DFT results

[GGA-PBEsol] Cs3YI3Br3 in R3m, at 1 GPa: calculated bandgap = 3.62 eV
[GGA-PBEsol] SnGe2SiO8 in C2/m, +0.5% uniaxial deformation along [001]: largest O–ligand distance in the first coordination shell = 2.037 angstrom, average Poisson strain = -0.167 %
[GGA-PBE] K2NiF4-type Sr2RuO4, +3% isotropic strain within the (100) plane: volume per atom = 14.4 Å³/atom [experiment: unstrained Sr2RuO4 (I4/mmm): volume = 13.60 Å³/atom (diffraction)]
[RPBE] Al2SeS in Pmn21: calculated direct gap E_g,dir = 1.855 eV
[HSE03] ZrTiSn2S8 in C2/m, -1.2% biaxial strain in the (001) plane: calculated bandgap = 0.85 eV
[LDA] MnPS3 in C2/m (remark: doubtful: it includes the strain energy of another functional's geometry): formation energy per atom = -0.36 eV per atom
[GGA-PBEsol] orthorhombic CaCl2 in Pnnm, biaxially strained by +2% in the (100) plane, cell otherwise fixed: min. optical phonon freq. at Γ (imag. as negative) = 28.80 cm⁻¹, mean electronic dielectric constant ε_∞ = 2.807, static refractive index n(0) averaged over directions = 1.675 [experiment: unstrained CaCl2 (hydrophilite, Pnnm): refractive index = 1.605 (at 589 nm)]
[HSE] HfZrSSe3 in P3m1, -1.5% isotropic strain within the (0001) plane (remark: doubtful: the step to a band edge, which was taken from another method's bands, may not hold here): calculated direct gap E_g,dir = 1.619 eV
[GGA-PBE] hexagonal WC: near-Fermi-level density of states (DOS, window half-width ≈ 0.2 eV) = 0.144 states/eV per atom
[TPSS] CoFe intermetallic in C2/m: near-Fermi-level density of states (DOS, window half-width ≈ 0.4 eV) = 0.718 states/eV per atom, spin polarisation of the electronic states near the Fermi level = -55.42 %, largest local magnetic moment (spin contribution) = 2.687 Bohr magnetons [experiment: CoFe (CuZn type, Pm-3m): ordered moment = 3 μB (for Fe, ordered state)]
[MACE-MPA-0 (machine-learned potential)] Be3HgS2Te2 in R3m (remark: without LO-TO splitting): highest-frequency Γ mode without LO–TO splitting = 514 cm⁻¹
[MACE-MPA-0 (machine-learned potential)] L12 PdPt3, sheared by +1.2% between the [110] and [001] axes: elastic strain energy = 0.557 meV atom⁻¹, shearing stress = 0.956 GPa
[GGA-PBE] TiO2 in R32, on the lattice of SnO2: static dielectric constant = 8.3 [experiment: unstrained TiO2 (rutile, P42/mnm): static permittivity = 96 (293 K, at 3 GHz)]
[GGA-PBE] WMoCo6 intermetallic in P-6m2: a = 5.103 angstrom, c = 4.087 angstrom, ρ = 11.41 g/cm3, mean NN distance = 2.496 angstrom, shortest Co nearest-neighbour distance = 2.474 angstrom, largest Co–ligand distance in the first coordination shell = 2.629 angstrom
[GGA-PBEsol] Hf3Zr intermetallic in Pmm2, +1.2% isotropic strain within the (010) plane: volume per atom = 22.2 Å³/atom
[vdW-DF-cx] SnSi2O6 in C2, biaxially strained by -2.4% in the (001) plane, cell otherwise fixed: hole effective mass (harmonic mean over directions) = 2.843 m0, elastic strain energy = 4.601 meV atom⁻¹, average in-plane normal stress (+ tensile, − compressive) = -2.331 GPa
[GGA-PBE] SrCaPb2O6 (strontium calcium lead oxide) in Imm2 (remark: doubtful: it includes the strain energy of another functional's geometry): formation energy per atom = -1.68 eV per atom
[GGA-PBE] CrN (chromium nitride) in P-6m2 (remark: without LO-TO splitting): highest-frequency Γ mode without LO–TO splitting = 574 cm⁻¹ [experiment: CrN (Fm-3m): highest zone-centre phonon = 403 cm⁻¹ (film, 300 K, far-infrared ellipsometry)]
[MACE-MPA-0 (machine-learned potential)] In3GaTe4 in I422: formation energy per atom = -0.28 eV per atom
[GGA-PBE] SnWO5 in Pm, +2.4% uniaxial strain along [001]: elastic strain energy = 2.026 meV atom⁻¹, uniaxial stress σ (positive in tension) = 1.835 GPa
[r²SCAN] thortveitite-type Cd2V2O7, biaxially strained by -3.6% in the (001) plane, cell otherwise fixed (remark: doubtful): elastic strain energy = 25.69 meV atom⁻¹
[GGA-PBE] PtS2 (platinum sulfide), nanosheet, +1% in-plane biaxial strain: IP = 6.35 eV
[PET-OMat-S (machine-learned potential)] Ni2Ge (nickel germanide) in P63/mmc, at 5 gigapascals: volume per atom = 11.5 Å³/atom
[GGA-PBE] magnetite (Fe3O4) in Fd-3m, -1.2% biaxial strain in the (001) plane (remark: not the ground state; doubtful): near-Fermi-level density of states (DOS, window half-width ≈ 0.4 eV) = 1.001 states/eV per atom, elastic strain energy = 1.208 meV atom⁻¹